Calculated properties

## tetragonal Sb$_2$O$_2$Se (I4/mmm, #139)
DFT (PBEsol) results
remark: without LO-TO splitting
maximum zone-center phonon frequency (no LO-TO splitting): 423 1/cm

## tetragonal Mg$_2$ScIn (P4/mmm, #123)
DFT-LDA results
theoretical VBM–CBM gap: 0.00 eV

## rhombohedral LaAlO$_3$ (R$\bar{3}$c, #167), -1.5% biaxial strain in the (0001) plane
r²SCAN+D3(BJ)-ATM results
V/N: 10.6 Å³ per atom
experimental value: unstrained LaAlO3 (R-3c): volume = 11.05 Å³/atom (diffraction)

## triclinic AgTeS (P1, #1)
PET-OMat-S (machine-learned potential) results
ΔH$_f$: 0.04 eV/atom

## tetragonal RuIn$_3$ (P4$_2$/mnm, #136)
HISS results
theoretical direct band gap: 1.219 eV

## hexagonal ZrAuAl (P6$_3$mc, #186)
r2SCAN meta-GGA results
remark: doubtful
300 K lattice-scattering resistivity in the basal plane: 40.41 μΩ·cm
phonon-limited resistivity along the c axis at 300 K: 92.11 μΩ·cm
electron-phonon coupling constant λ: 0.230
300 K electron mean free path: 17.81 nm

## rhombohedral La$_3$Au$_3$SbAs$_2$H$_3$ (R3, #146)
vdW-DF2 results
ΔH$_f$: -0.71 eV/atom

## rhombohedral In$_3$Al$_2$P$_4$Sb (R3m, #160)
r2SCAN meta-GGA results
remark: without LO-TO splitting
maximum zone-center phonon frequency (no LO-TO splitting): 439 1/cm

## Mn4Pd4Ge (I4/mmm)
DFT (PBEsol) results
remark: not the ground state; without LO-TO splitting
maximum zone-center phonon frequency (no LO-TO splitting): 249 1/cm

## NbVCu2Ge4 (P4mm)
HSE06 hybrid DFT results
density of states N(E) averaged over approximately E$_F$ ± 0.2 eV: 0.139 states/eV per atom

## A15 V$_3$Al
rSCAN results
V/N: 13.7 Å³ per atom

## HfPdCuSi2 (I-4m2)
MACE-MPA-0 (machine-learned potential) results
ΔH$_f$: -0.59 eV/atom

## tetragonal InGa$_2$Al$_2$P$_5$ (I$\bar{4}$m2, #119)
r2SCAN meta-GGA results
ΔH$_f$: -0.57 eV/atom

## hexagonal Zr$_6$ZnP$_2$ (P$\bar{6}$2m, #189)
DFT (PBEsol) results
bulk resistivity at room temperature: 60.6 μΩ·cm

## orthorhombic CuInSSe (I2$_1$2$_1$2$_1$, #24), -0.75% uniaxial strain along [001]
HSE06 hybrid DFT results
theoretical VBM–CBM gap: 1.06 eV
experimental value: unstrained CuInSSe (alloy, I-42d): band gap = 1.2 eV

## monoclinic Ca$_3$La$_3$Rh$_3$PdPt$_2$ (C2, #5)
PET-OMat-S (machine-learned potential) results
polycrystalline shear wave velocity: 1.783 km s⁻¹
elastic-constant Debye temperature T$_D$: 207.0 K

## orthorhombic CuSiO$_3$ (Pmma, #51), -0.5% biaxial strain in the (001) plane
DFT-LDA results
remark: not the ground state
net magnetization: 0.20 μB per atom

## monoclinic InAl$_2$S$_3$ (C2/m, #12)
rVV10 results
bulk modulus B: 28 GPa

## tetragonal Cu$_2$MnSiSe$_4$ (I$\bar{4}$2m, #121)
HSE06 hybrid DFT results
theoretical VBM–CBM gap: 1.83 eV

## monoclinic Ca$_5$S$_4$Se (C2/m, #12)
DFT-LDA results
V/N: 22.4 Å³ per atom

## K2LaTlI6 (R3)
DFT (PBEsol) results
remark: without LO-TO splitting
maximum zone-center phonon frequency (no LO-TO splitting): 130 1/cm

## In2Ga3AlSb6 (Pmm2)
HISS results
theoretical direct band gap: 0.882 eV

## AgCdSbO4 (I-4)
HSE06 hybrid DFT results
theoretical direct band gap: 1.901 eV

## orthorhombic CaAg$_2$ (Imma, #74), +1.5% biaxial strain in the (010) plane
DFT (PBEsol) results
V/N: 22.6 Å³ per atom
experimental value: unstrained CaAg2 (Imma): volume = 23.05 Å³/atom (diffraction)